{"formula": "fergusonite LaNbO4", "sg": "C2/c", "case": "+1.6% uniaxial strain along [001], other dimensions held", "xc": "r2SCAN meta-GGA", "minimum optical phonon frequency ω_min at the Γ point (imaginary modes negative) [1/cm]": 93.88, "average high-frequency dielectric constant": 4.370, "orientationally averaged refractive index in the long-wavelength limit": 2.091, "lab value": "unstrained LaNbO4 (C2/c): refractive index 2.087 (at 589 nm, least principal value)"}
{"formula": "BBr3 (tribromoborane)", "sg": "P6_3/m", "case": "at a pressure of 3 GPa", "xc": "vdW-DF-cx", "average volume per atom [Å³/atom]": 23.5, "lab value": "BBr3 (P63/m) at ambient pressure: volume 30.65 Å³/atom (diffraction)"}
{"formula": "SrPdO3", "sg": "C2/m", "case": "(010) plane strained biaxially by -1%", "xc": "r2SCAN meta-GGA", "ε(0)": 15.5}
{"formula": "3R-LaCuO2", "case": "uniaxially strained by +2% along [11-20]", "xc": "HSE06 hybrid DFT", "unit-cell edge length a [Å]": 3.837, "lattice parameter c [Å]": 16.95, "ρ [g/cm³]": 5.335, "average nearest-neighbor distance [Å]": 1.963, "minimum distance from La to its nearest neighbors [Å]": 2.432, "largest La–ligand distance in the first coordination shell [Å]": 2.461, "lab value": "unstrained LaCuO2 (delafossite, R-3m): a = 3.833, c = 17.092 Å"}
{"formula": "Ag2CdSiSeTe3", "sg": "Cm", "case": "-1.2% biaxial strain in the (100) plane", "xc": "HISS", "calculated E_g (direct) [eV]": 1.563, "total energy per atom referenced to zero strain [meV/atom]": 2.193, "half-trace of the in-plane stress tensor (compression negative) [GPa]": -0.987}
{"formula": "SrNiBr6", "sg": "R-3m", "xc": "vdW-DF2", "average volume per atom [Å³/atom]": 32.8}
{"formula": "ZnIn2TiO6", "sg": "R3", "case": "-4.5% strain along [0001], no Poisson relaxation", "xc": "vdW-DF-cx", "total energy per atom referenced to zero strain [meV/atom]": 15.14, "σ (uniaxial, tension positive) [GPa]": -9.239}
{"formula": "TiGeO4", "sg": "P2_1/c", "xc": "DFT-LDA", "remark": "doubtful: it includes the strain energy of another functional's geometry", "relative energy vs. the I-4m2 polymorph [meV/atom]": -10.68}
{"formula": "Mg2ZnO3", "sg": "P-6m2", "case": "biaxially strained by +2% in the (0001) plane, cell otherwise fixed", "xc": "PET-OMAD-S (machine-learned potential)", "total energy per atom referenced to zero strain [meV/atom]": 8.161, "half-trace of the in-plane stress tensor (compression negative) [GPa]": 5.560}
{"formula": "Ir2InSn", "sg": "P4/mmm", "xc": "HSE06 hybrid DFT", "average volume per atom [Å³/atom]": 16.7}
{"formula": "Ir4N", "sg": "Pm-3m", "xc": "DFT (PBEsol)", "B_0 [GPa]": 338}
{"formula": "Hg6S3Se2Te", "sg": "P31m", "xc": "Stillinger-Weber (force field)", "B_0 [GPa]": 57}
{"formula": "LiNaMoS4", "sg": "I-4", "xc": "DFT (PBEsol)", "remark": "without LO-TO splitting", "top zone-centre optical mode [1/cm]": 475}
{"formula": "CsLi2F3", "sg": "Immm", "case": "in the RbLi2F3 lattice", "xc": "DFT (PBEsol)", "minimum optical phonon frequency ω_min at the Γ point (imaginary modes negative) [1/cm]": 120.9, "average high-frequency dielectric constant": 2.526, "orientationally averaged refractive index in the long-wavelength limit": 1.589}
{"formula": "Sr3BAsO3", "sg": "P6_3/mmc", "xc": "r2SCAN meta-GGA", "remark": "doubtful", "hole effective mass (harmonic mean over directions) [m_0]": 1.132}
{"formula": "Hf2SnSSe5", "sg": "P3m1", "case": "uniaxially strained by +0.8% along [11-20]", "xc": "PET-OMAD-S+D3(BJ) (machine-learned potential)", "minimum optical phonon frequency ω_min at the Γ point (imaginary modes negative) [1/cm]": 25.30}
{"formula": "AsF3", "sg": "Ama2", "xc": "rVV10", "calculated band gap [eV]": 5.15}
{"formula": "MgY2Rh2", "sg": "Immm", "case": "at a pressure of 1.5 GPa", "xc": "DFT-LDA", "density of states N(E) averaged over approximately E_F ± 0.2 eV [states/eV per atom]": 0.528}
{"formula": "Cs2KAuF6", "sg": "Fm-3m", "case": "on the lattice of Cs2KCuF6", "xc": "HSE06 hybrid DFT", "remark": "doubtful: a missing or small moment may come from starting with too little spin, or none", "calculated band gap [eV]": 0.00}
{"formula": "Ca3Mg3Ge2O2", "sg": "Fmm2", "xc": "HISS", "mixing energy relative to Ca3GeO and Mg3GeO in the Imma structure [meV/atom]": 33.03}
{"formula": "Pt5Cd", "sg": "P4/mmm", "xc": "DFT (PBEsol)", "density of states N(E) averaged over approximately E_F ± 0.2 eV [states/eV per atom]": 1.282, "isotropic shear modulus μ (Hill approximation) [GPa]": 62.22, "aggregate Young's modulus Y (VRH) [GPa]": 171.8, "elastic tensor component C11 [GPa]": 349.8, "elastic tensor component C12 [GPa]": 159.8, "elastic tensor component C13 [GPa]": 208.4}
{"formula": "CaPbCdO2Cl2", "sg": "Cm", "xc": "MS-B86bl", "formation energy [eV atom⁻¹]": -1.57}
{"formula": "RbBC", "sg": "P63/mmc", "xc": "DFT-LDA", "B_0 [GPa]": 130}
{"formula": "Ta2PtAl3", "sg": "P6_3/mmc", "xc": "r2SCAN meta-GGA", "calculated band gap [eV]": 0.00}